Simulation summary

| formula | space group | functional | remark | result | experiment |
|---|---|---|---|---|---|
| LiScSb4O8 | P-4b2 | HSE | - | calculated Eg^dir 3.45 eV | - |
| VGa3Sb4 | P-43m, No. 215 | HSE | - | calculated Eg^dir 1.32 eV; calculated SOC-corrected band gap 1.28 eV | - |
| BaPbTi2O6 | R3m, No. 160 | HSE | - | calculated Eg^dir 3.97 eV; calculated SOC-corrected band gap 3.69 eV | - |
| NaSbSeS | Cc | HSE | - | calculated Eg^dir 1.73 eV; calculated SOC-corrected band gap 1.62 eV | - |
| La2CuThO6 | P4/mmm, No. 123 | HSE | - | calculated Eg^dir 2.45 eV | - |
| MgAl(BO3)(CO3) | R3 | HSE | - | calculated Eg^dir 6.59 eV | - |
| Cs2PdI2Cl4 | I4/mmm, No. 139 | HSE | - | calculated Eg^dir 1.70 eV | - |
| KCaBrCl4 | Pna21 | HSEsol | - | calculated Eg^dir 3.58 eV; density ρ 2.23 g/cm^3 | - |
| layered perovskite distrontium titanate | - | HSE | - | calculated Eg^dir 3.71 eV | - |
| Tl2NbI5 | P4/mmm, No. 123 | r²SCAN+rVV10 | - | calculated Eg^dir 0.62 eV | - |
| LaSiAs2P | P21 | r²SCAN0 | - | calculated Eg^dir 1.61 eV; density ρ 4.94 g/cm^3; signed distance to the hull of all other phases (positive above) -36 meV atom⁻¹ | - |
| CaTm12H4O11F12 | P3m1, No. 156 | HSE | 4f levels left out | calculated Eg^dir 2.79 eV; calculated SOC-corrected band gap 2.39 eV | - |
| NiPtS2Br2 | P-3m1, No. 164 | HSE | - | calculated Eg^dir 2.12 eV | - |
| CdAl2SiN4 | Cmc21, No. 36 | HSE | - | calculated Eg^dir 3.61 eV; calculated SOC-corrected band gap 3.61 eV | - |
| K3ReN3 | P63/m | HSE | - | calculated Eg^dir 1.20 eV; calculated SOC-corrected band gap 1.19 eV | - |
| MnPdPt2O6 | P2/m, No. 10 | r²SCAN+U | - | calculated Eg^dir 0.21 eV | - |
| RaCa2Sn3Te3O18 | P312 | HSE | - | calculated Eg^dir 4.67 eV | - |
| Ca2Tm3As3TeS | Cm | HSE | 4f levels left out | calculated Eg^dir 1.23 eV | - |
| corundum-type Mg4Nb2O9 | - | HSE | - | calculated Eg^dir 5.38 eV; calculated SOC-corrected band gap 5.36 eV; density ρ 4.41 g/cm^3; signed distance to the hull of all other phases (positive above) -21 meV atom⁻¹ | - |
| FeAl4N5 | I-4, No. 82 | HSE | - | calculated Eg^dir 3.44 eV | - |
| Pb2SnGeTe4 | Cm, No. 8 | HSE | - | calculated Eg^dir 0.79 eV | - |
| beta-tricalcium dinitride | - | HSE | - | calculated Eg^dir 1.83 eV | Ca3N2 (α, anti-bixbyite, Ia-3): band gap = 1.55 eV |
| YScTe2Se2 | P21 | HSE | - | calculated Eg^dir 1.15 eV | - |
| Bi2MnTe4 | R-3m | HSE | - | calculated Eg^dir 1.19 eV | band gap = 0.17 eV (single crystal, 30 K, infrared interband onset) |
| K5InSe4 | Pbca, No. 61 | HSE | - | calculated Eg^dir 2.83 eV | - |
| BaB2C8 | Cc | HSE | - | calculated Eg^dir 0.74 eV; density ρ 2.89 g/cm^3; signed distance to the hull of all other phases (positive above) 9 meV atom⁻¹ | - |
| MgGa2Te4 | R-3m, No. 166 | HSE06+D3 | - | calculated Eg^dir 0.80 eV; density ρ 5.50 g/cm^3; signed distance to the hull of all other phases (positive above) 24 meV atom⁻¹ | - |
| bismuth indate (BiInO3) | R3c, No. 161 | HSE | - | calculated Eg^dir 4.54 eV; calculated SOC-corrected band gap 4.01 eV; density ρ 8.42 g/cm^3; signed distance to the hull of all other phases (positive above) 42 meV atom⁻¹ | - |
| Bi4Sb2O9 | Aem2, No. 39 | HSE | - | calculated Eg^dir 2.65 eV; calculated SOC-corrected band gap 2.27 eV | - |
| LiGdSiO4 | I-4, No. 82 | HSE | - | calculated Eg^dir 6.53 eV; calculated SOC-corrected band gap 6.21 eV; density ρ 5.40 g/cm^3; signed distance to the hull of all other phases (positive above) 87 meV atom⁻¹ | - |
| tetragonal AgI | P4/nmm | r²SCAN+D4 | - | calculated Eg^dir 1.82 eV | AgI (wurtzite, P63mc): band gap = 2.8 eV (300 K) |
| magnesium tin nitride (MgSnN2) | Cmmm, No. 65 | HSE | - | calculated Eg^dir 1.99 eV; density ρ 4.92 g/cm^3; signed distance to the hull of all other phases (positive above) 53 meV atom⁻¹ | MgSnN2 (alloy, Fm-3m): band gap = 2.3 eV |